First-principles data

[HISS] MgZnS2 (space group Pnma), (001) surface, 20.6 Å film: calculated direct band gap = 3.801 eV
[HSE06] Ca4BiTe2I (space group No. 139), (1 0 0)-oriented surface, 15.8 Å film: calculated direct band gap = 1.809 eV
[LDA] TiS2I2 (space group C2/m), sheet, 1 layer: calculated direct band gap = 0.873 eV
[HISS] In2GaAlTe4 (space group I-42m), (100) surface, 16.6 Å film (remark: doubtful: the cells may differ in a second way, such as a distortion that only some of them made, so their differences needn't come from the stated change): calculated direct band gap = 0.827 eV
[mTASK] Na2PdH4 (space group No. 139), (1 0 1)-oriented surface, 12.3 Å film: calculated direct band gap = 4.404 eV
[HSE06] AgPbSeF (space group No. 129), (1 0 0)-oriented surface, 8.2 Å film: calculated direct band gap = 2.289 eV
[HSE06] Pb4SnSe2Te3 (space group No. 107), (1 0 0)-oriented surface, 4.4 Å film: calculated direct band gap = 1.821 eV
[HISS] BeAg2I4 (space group No. 121), (1 0 1)-oriented surface, 5.6 Å film: calculated direct band gap = 4.413 eV
[HSE06+D3] NaCN4H3O (space group No. 51), two-dimensional (2D) nanosheet, 1 layer: calculated direct band gap = 5.950 eV
[PBEsol] Li4SrAs2 (space group No. 166), (11-20)-oriented surface, 6.6 Å film: calculated direct band gap = 0.635 eV
[HISS] YAgOSe (space group No. 166), (11-20)-oriented surface, 9.9 Å film: calculated direct band gap = 2.252 eV
[GW (G₀W₀@PBEsol)] SrLaAsS (space group No. 160), (11-20)-oriented surface, 8.6 Å film: calculated direct band gap = 2.226 eV
[HSE12] Hf3N4 (space group No. 166): calculated direct band gap = 2.934 eV [experimental value: Hf3N4 (I-43d): band gap = 2.05 eV (soft X-ray absorption and emission spectroscopy)]
[HSEsol] CdGa2HfO6 (space group No. 164), (10-10)-oriented surface, 8.9 Å film: calculated direct band gap = 2.802 eV
[r2SCAN] SiBiTe3 (space group No. 148), two-dimensional (2D) nanosheet, 1 layer: calculated direct band gap = 2.014 eV [experimental value: bulk SiBiTe3 (R-3): band gap = 0.25 eV (infrared absorption edge)]
[HSE06] TlHCl2 (space group P21/m): calculated direct band gap = 4.406 eV
[HSE06+D3] WMoS3Se (space group No. 31), two-dimensional (2D) nanosheet, 1 layer: calculated direct band gap = 2.293 eV
[PBEsol] Bi2Te2Se (space group No. 11), (0 1 0)-oriented surface, 8.7 Å film: calculated direct band gap = 0.649 eV [experimental value: bulk Bi2Te2Se (kawazulite, rhombohedral tetradymite-type, R-3m): band gap = 0.3 eV (single crystal, 295 K, infrared reflectance with Kramers-Kronig analysis)]
[HISS] Li2BrI (space group Cm): calculated direct band gap = 5.699 eV
[HISS] YHOSe (space group P21/m), (100) surface, 10.3 Å film: calculated direct band gap = 4.014 eV
[HISS] YAl3O6, slab cut parallel to the (100) plane, about 10 Å thick (on the ordered crystal's own axes), with In for the outermost Al (remark: doubtful: the cells may differ in a second way, such as a distortion that only some of them made, so their differences needn't come from the stated change): calculated direct band gap = 3.676 eV
[LDA] SnAs (space group R3m), sheet, 1 layer: calculated direct band gap = 1.579 eV
[r2SCAN] InAlP2 (space group I-42d), (110) surface, 8.0 Å film: calculated direct band gap = 2.067 eV [experimental value: In0.5Al0.5P (zincblende random alloy, F-43m): smallest direct gap = 2.6 eV (film, low-temperature optical absorption)]
[HSEsol] ordered Sn0.75Ge0.25O2 (space group No. 71): calculated direct band gap = 2.837 eV